DFT results

crystal & space group & case & theory & remark & highest-frequency Γ mode without LO–TO splitting [cm-1] & measured \\
\hline
Lu3C & Immm & - & HISS & without LO-TO splitting & 405 & - \\
lanthanum zirconium oxide (La$_{2}$Zr$_{2}$O$_{7}$) & #12 & - & PBEsol & without LO-TO splitting & 769 & - \\
NaBa$_{2}$TlI$_{6}$ & #146 & - & PET-MAD-S 1.6 (machine-learned potential) & without LO-TO splitting & 126 & - \\
ordered Ga$_{1.5}$Al$_{1.5}$NAs$_{2}$ & #156 & - & r2SCAN & without LO-TO splitting & 692 & - \\
RhRu & #221 & - & MACE-MPA-0 (machine-learned potential) & without LO-TO splitting & 137 & - \\
YGaN$_{2}$ & #10 & - & r2SCAN & without LO-TO splitting & 726 & - \\
MgAl$_{2}$SnO$_{6}$ & #164 & - & PET-OMat-S+D3(BJ) (machine-learned potential) & without LO-TO splitting & 939 & - \\
InCoF$_{6}$ & #148 & - & MACE-MPA-0 (machine-learned potential) & without LO-TO splitting & 545 & - \\
ordered Mg$_{2}$LaAl$_{0.5}$In$_{0.5}$O & #139 & - & PBEsol & without LO-TO splitting & 431 & - \\
BaNiZn & #194 & - & PBEsol & without LO-TO splitting & 188 & - \\
carbon disulphide (CS$_{2}$) & #167 & at p = 2 GPa & HSE06+D3(BJ) & without LO-TO splitting & 1606 & CS2 (Cmce) at ambient pressure: highest zone-centre phonon = 1530 cm⁻¹ (ATR infrared) \\
BaAu$_{2}$Sn$_{2}$ & #139 & sheared by +1.5% between the [110] and [001] axes & HSE06 & without LO-TO splitting & 135 & - \\
calcium pyrovanadate (Ca$_{2}$V$_{2}$O$_{7}$) & #2 & +3% [010] uniaxial strain & r2SCAN & without LO-TO splitting & 928 & - \\
FePdPt$_{2}$ & #123 & -1.5% [110] uniaxial strain & r2SCAN & without LO-TO splitting & 215 & - \\
MgZn$_{2}$In$_{2}$Se$_{6}$ & #1 & -1% biaxial strain parallel to (100) & MACE-MPA-0 (machine-learned potential) & without LO-TO splitting & 281 & - \\
ordered Cd$_{0.4}$Zn$_{0.6}$S$_{0.2}$Se$_{0.8}$ & #160 & - & HISS & without LO-TO splitting & 327 & - \\